{"compound": "Cu2CsIBr2", "space_group": "Cmcm", "method": "HSE06", "calculated least direct gap [eV]": 3.27}
{"compound": "KBrF4", "space_group": "I4/mcm", "method": "HSE06", "calculated least direct gap [eV]": 5.14}
{"compound": "AlBO3", "space_group": "P2_1/c", "method": "HSE06", "calculated least direct gap [eV]": 8.36, "density [g/cm³]": 3.71}
{"compound": "CdCs3H5", "space_group": "I4/mcm", "method": "HSE06", "calculated least direct gap [eV]": 3.63}
{"compound": "Au3Cs4F13", "space_group": "C2", "method": "r2SCAN", "calculated least direct gap [eV]": 2.20}
{"compound": "BiOF", "space_group": "P1", "experiment": "BiOF (E0_1 type, P4/nmm): density 9.1 g/cm³; BiOF (P4/nmm): band gap 3.4 eV", "method": "HSE06", "calculated least direct gap [eV]": 4.59, "density [g/cm³]": 6.54, "energy above competing phases [meV/atom]": 120}
{"compound": "Cs2HgZnF6", "space_group": "P4/mmm", "method": "HSE06", "calculated least direct gap [eV]": 3.62}
{"compound": "HfTh3O8", "space_group": "Cmmm", "method": "r2SCAN", "calculated least direct gap [eV]": 4.27}
{"compound": "RbGe2Br5", "space_group": "Ama2", "method": "HSE06", "calculated least direct gap [eV]": 3.11}
{"compound": "Tl3HgCl5", "space_group": "Fm-3m", "method": "HSE06", "calculated least direct gap [eV]": 3.66}
{"compound": "Tl3Sb2O4F", "space_group": "Cm", "method": "HSE06", "calculated least direct gap [eV]": 2.85}
{"compound": "Zn2NBr", "space_group": "I-42d", "experiment": "Zn2NBr (Pna21): band gap 3.28 eV", "method": "HSE06", "calculated least direct gap [eV]": 2.99}
{"compound": "FeO(OH)·2H2O", "space_group": "P2_1", "method": "r2SCAN+rVV10", "calculated least direct gap [eV]": 2.23}
{"compound": "NaGeTaO5", "space_group": "C2/c", "method": "HSE06", "calculated least direct gap [eV]": 5.17}
{"compound": "Ba2H3Cl", "space_group": "P-3m1", "method": "r2SCANh", "calculated least direct gap [eV]": 3.59, "density [g/cm³]": 4.21, "energy above competing phases [meV/atom]": 4}
{"compound": "LuSrCsCl6", "space_group": "R3", "method": "PBE", "calculated least direct gap [eV]": 5.12}
{"compound": "ZrRb2F6", "space_group": "P-3m1", "method": "r2SCAN0", "calculated least direct gap [eV]": 10.54, "density [g/cm³]": 4.07, "energy above competing phases [meV/atom]": 10}
{"compound": "Ra3Mn4O9", "space_group": "P-6m2", "method": "r2SCAN+U", "calculated least direct gap [eV]": 1.73}
{"compound": "NiI2Br2", "space_group": "C2/m", "method": "HSE06", "calculated least direct gap [eV]": 1.45}
{"compound": "Ag2CO3", "space_group": "C2/c", "method": "HSE06", "calculated least direct gap [eV]": 2.94}
{"compound": "BaSnF4", "space_group": "P4/nmm", "method": "HSE06", "calculated least direct gap [eV]": 4.51}
{"compound": "NaMgAs", "space_group": "P4/nmm", "method": "HSE06", "calculated least direct gap [eV]": 1.76, "density [g/cm³]": 2.95, "energy above competing phases [meV/atom]": -95}
{"compound": "CaMnO3", "space_group": "Pnma", "experiment": "band gap 1.55 eV (onset of optical conductivity)", "method": "HSE06", "calculated least direct gap [eV]": 2.59}
{"compound": "Ag2BeSiO4", "space_group": "I-4", "method": "HSE06", "calculated least direct gap [eV]": 3.08}
{"compound": "SnPtCs", "space_group": "F-43m", "method": "HSE06", "calculated least direct gap [eV]": 1.02}
{"compound": "RbHgBr3", "space_group": "P4/mmm", "method": "HSE06", "calculated least direct gap [eV]": 2.77}
{"compound": "NbS2ICl", "space_group": "Cm", "method": "HSE06", "calculated least direct gap [eV]": 2.38}
{"compound": "AuCsCl2", "space_group": "Cccm", "method": "HSE06", "calculated least direct gap [eV]": 3.38}
{"compound": "AuNaO2", "space_group": "Pmma", "method": "HSE06", "calculated least direct gap [eV]": 3.17}
{"compound": "Cs3I2Cl3", "space_group": "P4/mmm", "method": "HSE06", "calculated least direct gap [eV]": 3.23}
{"compound": "ilmenite SnCdO3", "space_group": "R-3", "experiment": "band gap 3.07 eV (ilmenite); SnCdO3 (perovskite type, Pnma): density 7.615 g/cm³ (X-ray cell volume)", "method": "r2SCANh", "calculated least direct gap [eV]": 2.79, "density [g/cm³]": 7.20, "energy above competing phases [meV/atom]": 0}
{"compound": "ScLiCs2Br6", "space_group": "Fm-3m", "method": "HSE06", "calculated least direct gap [eV]": 4.39}